crystal  symmetry  case  expt.  functional  average volume per atom [Å^3/atom]
GaInO3  C2/m  at 4 GPa  GaInO3 (P63/mmc) at ambient pressure: volume 11.42 Å³/atom (diffraction)  PET-OMAD-S (machine-learned potential)  11
antifluorite Mg2Sn  -  -  volume 25.80 Å³/atom (diffraction)  PBEsol  25
Cd3SeTe2  Imm2  +0.75% (010) biaxial strain  -  r2SCAN+rVV10  33
L12 LaSn3  Pm-3m  -  volume 27.34 Å³/atom (diffraction)  PBEsol  26
ZnZr2  I4/mmm  -  -  PBE  20
Pb2NiB2O6  P2_1/c  -  -  PBE+U  13
MgGe2O3  P4mm  -  -  rev-vdW-DF2  15
ordered Sc0.5Al0.5N  R-3m  -  -  PBEsol  10
half-Heusler LiZnAs  -  -  -  SevenNet-l3i5 (machine-learned potential)  18
HgPNI2  Amm2  at 3 GPa  -  optB88-vdW  28
HfZrO4  R-3m  -  -  PBEsol  11
MoSiC2  P-4m2  +2% (001) biaxial strain  -  r2SCAN  12